DFT-PBEsol run on tetragonal As1 Nb1 Si1 (space group P4/nmm), -2.4% biaxial strain in the (001) plane finished: cell length a = 3.392 Å, c-axis length = 7.975 Å, calculated density = 7.091 g/cm^3, avg. NN distance r_NN = 2.558 Å, smallest first-neighbour distance of niobium = 2.638 Å, distance from niobium to the furthest atom in its first coordination sphere = 2.833 Å; vs measured: unstrained As1 Nb1 Si1 (P4/nmm): a = 3.491, c = 7.899 Å (diffraction)
DFT-PBEsol run on rhombohedral Al4C3 (space group R-3m), +0.8% uniaxial strain along [0001] finished: cell length a = 3.334 Å, c-axis length = 25.18 Å, calculated density = 2.958 g/cm^3, avg. NN distance r_NN = 1.971 Å, smallest first-neighbour distance of aluminum = 1.930 Å, distance from aluminum to the furthest atom in its first coordination sphere = 2.188 Å; vs measured: unstrained Al4C3 (D7_1, R-3m): a = 3.329, c = 24.933 Å; unstrained Al4C3 (hexagonal, R-3m): density = 2.99 g/cm³
DFT (r2SCAN) run on tetragonal PtS, at 16 GPa finished: cell length a = 3.329 Å, c-axis length = 6.118 Å, calculated density = 11.13 g/cm^3, avg. NN distance r_NN = 2.261 Å, smallest first-neighbour distance of platinum = 2.261 Å, distance from platinum to the furthest atom in its first coordination sphere = 2.261 Å; vs measured: PtS (cooperite, P42/mmc) at ambient pressure: a = 3.47, c = 6.1 Å, density = 10.254 g/cm³ (X-ray)
DFT-PBEsol run on tetragonal Li1 N2 P1 (space group I-42d), at 10 GPa finished: cell length a = 4.428 Å, c-axis length = 7.125 Å, calculated density = 3.135 g/cm^3, avg. NN distance r_NN = 1.723 Å, smallest first-neighbour distance of phosphorus = 1.628 Å, distance from phosphorus to the furthest atom in its first coordination sphere = 1.628 Å; vs measured: Li1 N2 P1 (I-42d) at ambient pressure: a = 4.575, c = 7.118 Å